{"formula": "Cu3Au-type ScPt3", "xc": "rVV10", "mean atomic volume [Å³/atom]": 16.6, "lab value": "volume = 15.50 Å³/atom (diffraction)"}
{"formula": "brownmillerite Ca2Fe2O5", "xc": "PBE+D3", "cell parameter a [Å]": 5.440, "b [Å]": 14.713, "lattice parameter c [Å]": 5.542, "lab value": "a = 5.39, b = 14.68, c = 5.64 Å (diffraction, on the paper's own axes)"}
{"formula": "α-BeSO4", "xc": "DFT (PBE)", "formation enthalpy [eV/atom]": -1.81, "lab value": "formation enthalpy = -288.05 kcal/mol (α, 298 K)"}
{"formula": "spinel MnFe2O4", "sg": "Fd-3m", "xc": "rVV10", "calculated VBM–CBM gap [eV]": 0.00, "lab value": "MnFe2O4 (Fd-3m): optical gap = 1.5 eV (nanostructure, 6 nm, diffuse reflectance)"}
{"formula": "cubic Sc2O3", "sg": "Ia-3", "xc": "HSE06+D3", "static relative permittivity": 13.8, "lab value": "static permittivity = 14 (bixbyite)"}
{"formula": "HoB2", "sg": "P6/mmm, hexagonal", "xc": "r2SCAN0", "formation enthalpy [eV/atom]": -0.68}
{"formula": "Ca3Cr2Si3O12", "sg": "Ia-3d", "xc": "rVV10", "cell parameter a [Å]": 12.109, "lab value": "a = 11.999 Å (garnet, 299 K, X-ray diffraction)"}
{"formula": "monoclinic Cu2GeS3", "sg": "Cc, monoclinic", "case": "using the r²SCAN-relaxed structure", "xc": "DD-r2SCANH with spin-orbit coupling", "calculated smallest valence-to-conduction band separation at the same k-point [eV]": 0.95, "lab value": "band gap = 1.59 eV (exciton photoluminescence)"}
{"formula": "orthorhombic perovskite NaMnF3", "xc": "DFT (r2SCAN)", "cell parameter a [Å]": 5.737, "b [Å]": 7.936, "lattice parameter c [Å]": 5.493, "lab value": "a = 5.747, b = 8.004, c = 5.548 Å (diffraction, on the paper's own axes)"}
{"formula": "InBr", "sg": "Cmcm", "xc": "PET-OMat (a learned potential that was trained on PBE), at its own relaxed structure and not DFT's", "mean atomic volume [Å³/atom]": 34.1, "lab value": "volume = 32.67 Å³/atom (diffraction)"}
{"formula": "K4Si23", "sg": "Pm-3n", "xc": "r2SCAN+rVV10", "cell parameter a [Å]": 10.273, "lab value": "a = 10.3 Å (single crystal)"}
{"formula": "CdSb-type ZnSb", "xc": "hybrid DFT (HSE06)", "cell parameter a [Å]": 6.210, "b [Å]": 7.770, "lattice parameter c [Å]": 8.179, "lab value": "a = 6.205, b = 7.746, c = 8.103 Å (orthorhombic ZnSb, 300 K, powder XRD, on the paper's own axes)"}
{"formula": "Tl6SI4", "sg": "P4/mnc", "case": "on the r2SCAN+rVV10 structure", "xc": "HLE17", "calculated smallest valence-to-conduction band separation at the same k-point [eV]": 2.42, "lab value": "band gap = 2.04 eV (direct)"}
{"formula": "Nd3Ni13B2", "sg": "P6/mmm, hexagonal", "xc": "DFT (r2SCAN)", "cell parameter a [Å]": 4.995, "lattice parameter c [Å]": 10.829, "lab value": "a = 5.026, c = 10.959 Å (298 K)"}
{"formula": "HgF", "sg": "I4/mmm, tetragonal", "xc": "r2SCAN, corrected for spin-orbit coupling", "calculated VBM–CBM gap [eV]": 1.87}
{"formula": "OsTe2", "sg": "Pa-3, cubic", "xc": "PBE0", "calculated smallest valence-to-conduction band separation at the same k-point [eV]": 1.31}
{"formula": "SmAlO3 perovskite", "xc": "DFT (LDA)", "static relative permittivity": 18.5, "lab value": "static permittivity = 20 (perovskite, ceramic, at microwave frequency)"}
{"formula": "pyrophanite (MnTiO3)", "sg": "R-3", "xc": "HSEsol", "calculated VBM–CBM gap [eV]": 3.55}
{"formula": "defect chalcopyrite HgIn2Te4", "xc": "DFT (r2SCAN)", "formation enthalpy [eV/atom]": -0.41}
{"formula": "LiEuPSe4", "sg": "Ama2", "xc": "vdW-DF3-opt2", "mean atomic volume [Å³/atom]": 24.7}
{"formula": "calcite-type FeBO3", "case": "structure from r2SCAN with a Hubbard U correction", "xc": "G0W0 from r2SCAN+U", "calculated VBM–CBM gap [eV]": 4.26}
{"formula": "RbSc(SeO3)2", "sg": "P63mc, hexagonal", "xc": "HSEsol", "cell parameter a [Å]": 5.571, "lattice parameter c [Å]": 12.189, "lab value": "a = 5.593, c = 12.233 Å (298 K, diffraction)"}
{"formula": "trigonal Li2ZrF6", "xc": "r2SCAN0", "formation enthalpy [eV/atom]": -3.79}
{"formula": "rocksalt KCl", "xc": "PBE0", "zone-center transverse-optic mode frequency ω_TO [cm-1]": 131, "lab value": "zone-centre TO phonon = 142 cm⁻¹ (infrared reflectivity oscillator fit)"}
{"formula": "C15 YIr2", "sg": "Fd-3m", "xc": "RPBE", "cell parameter a [Å]": 7.622, "lab value": "a = 7.526 Å (MgCu2 type (C15))"}
{"formula": "K2EuGeSe5", "sg": "P21/c, monoclinic", "xc": "r2SCAN0", "net magnetization [Bohr magnetons per atom]": 0.78}
{"formula": "monoclinic GeP", "xc": "MS2", "cell parameter a [Å]": 16.632, "b [Å]": 3.607, "lattice parameter c [Å]": 9.718, "lattice parameter β [°]": 108.56, "lab value": "a = 15.195, b = 3.634, c = 9.194 Å (single crystal, single-crystal X-ray diffraction, on the paper's own axes)"}
{"formula": "CeS", "sg": "Fm-3m", "xc": "optB86b-vdW", "bulk modulus B_0 [GPa]": 94, "lab value": "bulk modulus = 82 GPa"}
{"formula": "D024 ZrPd3", "sg": "P63/mmc, hexagonal", "xc": "vdW-DF-cx", "mean atomic volume [Å³/atom]": 15.7, "lab value": "volume = 15.74 Å³/atom (diffraction)"}
{"formula": "aragonite CaCO3", "sg": "Pnma, orthorhombic", "xc": "PBE0", "remark": "of the electrons alone, at long wavelengths", "optical refractive index": 1.62, "Δn": 0.146, "lab value": "refractive index = 1.63 (aragonite, at 589 nm, mean of principal indices), size of the birefringence = 0.15 (aragonite, single crystal, at 589 nm)"}
{"formula": "brucite Mg(OH)2", "sg": "P-3m1, trigonal", "xc": "PBE+D3", "elastic stiffness c33 [GPa]": 74.4, "elastic stiffness c44 [GPa]": 28.8, "elastic stiffness c66 [GPa]": 58.8, "lab value": "C33 = 46.3 GPa (brucite, trigonal, single crystal, 300 K, Brillouin scattering), C44 = 21.7 GPa (brucite, trigonal, single crystal, 300 K, Brillouin scattering)"}
{"formula": "Fe2Mo3O8", "sg": "P63mc, hexagonal", "xc": "HSE06+D3", "remark": "D3 may have made this false", "calculated smallest valence-to-conduction band separation at the same k-point [eV]": 2.01, "lab value": "band gap = 1.0 eV (polar hexagonal A2Mo3O8 (kamiokite type), single crystal, optical transmittance)"}